DFT results

Within DFT (r2SCAN), Zr3TiN2 in Amm2 is found to have a mean atomic volume of 15.2 Å³ per atom.
Within DFT (LDA), a 2D form of BiAs2Sb3Se4Te5 (remark: doubtful) is found to have a valence band maximum below the vacuum level of 4.98 eV.
The (11-20) surface of delafossite AgInO2 in R-3m (4.9 Å film) was studied in HSEsol, where its computed direct band gap equals 1.786 eV. In the lab, bulk AgInO2 (3-layer polytype, R-3m) shows a smallest direct gap of 3.0 eV (powder, diffuse reflectance).
Within PBE0@PBE, a (010)-oriented surface of ordered ZnS0.5Se0.5 in Pmc21, orthorhombic (6.8 Å film) is found to have a valence band maximum below the vacuum level of 6.79 eV.
Ti substituting for Nb in NbW2CN2 in P3m1 (1 in 4) was studied in DFT-PBE, where its substitution energy equals -0.96 eV.
A (001) film of In (about 11 Å thick, with Cu for the outermost In) was studied in DFT-PBEsol (remark: doubtful: the k-mesh, or the interpolation on it, may be too coarse), where its near-Fermi-level density of states (DOS, window half-width ≈ 0.2 eV) equals 0.403 states/eV per atom.
Within DFT-PBEsol, Si at the N position (site 5 of 6) in ScAl5N6 in Cm, monoclinic (1 in 18) is found to have a net spin magnetization integrated over the cell of 0.999 μ_B and a largest on-site spin moment of 0.197 μ_B.
Within DFT-PBEsol, a (010)-oriented surface of ordered Mg0.5Zn0.5O in C2/m, monoclinic (6.0 Å film) is found to have a valence band maximum below the vacuum level of 4.93 eV.
Within r²SCAN+rVV10, rock-salt HfN in Fm-3m is found to have a mean atomic volume of 11.4 Å³ per atom. Experimentally, HfN (Fm-3m) has a volume of 11.53 Å³/atom (diffraction).
A neutral Sc monovacancy (site 3 of 3) in Sc3InAlN5 in Imm2, orthorhombic (30-atom cell, from the pure elements) was studied in DFT-PBEsol (remark: doubtful: it includes the strain energy of another functional's geometry), where its formation energy equals 9.47 eV.
Within RPBE, a (100)-oriented surface of ordered Sn0.5Si0.5O2 in Pmn21, orthorhombic (7.5 Å film) is found to have a conduction band minimum below the vacuum level of 5.81 eV.
Hf2Zr3N5 in Immm was studied in DFT-PBEsol, where its computed electronic band gap equals 0.00 eV.
Within DFT (LDA), O at the N position in Sc3LaN in Pm-3m, cubic (25% O) is found to have a unit-cell edge length a of 4.537 Å, a mean distance between the dopant and its 6 nearest neighbours of 2.288 Å and a per-atom volume change ΔV/V_0 of -0.115 %.
Within SevenNet-l3i5 (machine-learned potential), a neutral Cr-on-Nb antisite defect (site 2 of 2) in CrNb3S6 in P6322, hexagonal (40-atom cell, from the pure elements) is found to have a formation energy of 2.15 eV.
A (110)-oriented surface of rock salt magnesium oxide (10.4 Å film) was studied in DFT (r2SCAN), where its valence band maximum below the vacuum level equals 4.82 eV. Measurements on MgO (Fm-3m) find an ionisation energy of 9.1 eV (UPS).
Within DFT (LDA), CaSn in Cmcm, orthorhombic (remark: doubtful) is found to have a Fermi velocity averaged over the Fermi surface of 3.830 10⁵ m/s.
A (010)-oriented surface of HfZr5N6 in C2/m, monoclinic (4.8 Å film) was studied in DFT-PBEsol, where its mean nearest-neighbour (NN) spacing equals 2.199 Å, its separation of the film's two opposite outermost atomic planes equals 3.063 Å and its minimum nearest-neighbour distance equals 2.188 Å.
Zn3CdCl6Br2 in P3m1 was studied in PET-MAD-S 1.6+D3(BJ) (machine-learned potential), where its elastic stiffness c44 equals 6.61 GPa and its frequency of the highest optical mode at Γ in the computed cell equals 265.1 cm-1.
Within DFT-PBEsol, the (10-10) surface of CoCu in P63/mmc (4.3 Å film) is found to have a mean nearest-neighbour (NN) spacing of 2.374 Å, a separation of the film's two opposite outermost atomic planes of 2.742 Å and a minimum nearest-neighbour distance of 2.291 Å.
Within DFT-PBEsol, a (11-20)-oriented surface of rhombohedral lanthanum aluminate (5.4 Å film) is found to have a computed electronic band gap of 3.69 eV. As measured, bulk LaAlO3 (perovskite, R-3c) has a band gap of 5.6 eV.
L12 LaPb3 in Pm-3m, cubic was studied in revPBE (remark: doubtful), where its Fermi velocity averaged over the Fermi surface equals 5.037 10⁵ m/s.
MgCdSn2O6 in R3, rhombohedral was studied in DFT-PBEsol, where its incompressibility equals 145 GPa.
YSc2AlN4 in P1, triclinic was studied in MACE-MPA-0 (machine-learned potential), where its formation energy equals -1.58 eV atom⁻¹.
Within DFT-PBEsol, Nb2AlN3 in C2/m, monoclinic is found to have a unit-cell edge length a of 10.36 Å, a b of 2.940 Å and a cell length c of 8.552 Å.